DFT results

crystal	space group	theory	average volume per atom [Å³ per atom]	measured
bcc K	-	PET-OMAD-S (machine-learned potential)	70.6	volume = 72.23 Å³/atom (78 K, diffraction)
Zr2IrAuSn2	R3m, #160	PET-MAD-S 1.6+D3(BJ) (machine-learned potential)	21.7	-
FeB-type TiSi	Pnma, #62	PET-MAD-S 1.6 (machine-learned potential)	14.8	-
AlIn2Ga3Sb6	C222, #21	PBEsol	24.1	-
Ba2ZrTiO6	Fm-3m, #225	PBEsol	13.5	-
ZrSn2PtSe8	P2/m, #10	r2SCAN+D3(BJ)	25.4	-
NbWS4	Pm, #6	PBE+D3(BJ)	17.8	-
IrPtCu2Al8	P422, #89	PET-MAD-S 1.6 (machine-learned potential)	15.3	-